DFT results

Compound, Space group, Theory, Computed band gap [eV], observed
Ca2CuIn, Fmmm, r2SCAN, 0.00, -
Ti2Ru2Si, P63/mmc, r2SCAN, 0.15, -
TiCrGe, P-62m, r2SCAN, 0.00, -
BaHg2(AsO4)2, P-1, r2SCAN, 1.53, -
BaBe2(BO3)F3, P6322, r2SCAN+rVV10, 6.66, -
CaSnO3, R-3, HSE06, 4.85, "band gap = 4.4 eV (powder, optical absorption)"
MoF4 (molybdenum tetrafluoride), I4/m, r2SCAN+U+rVV10, 2.16, -
ilmenite-type TiSnO3, -, G0W0 with spin-orbit coupling, 2.84, "band gap = 1.82 eV (powder, diffuse reflectance)"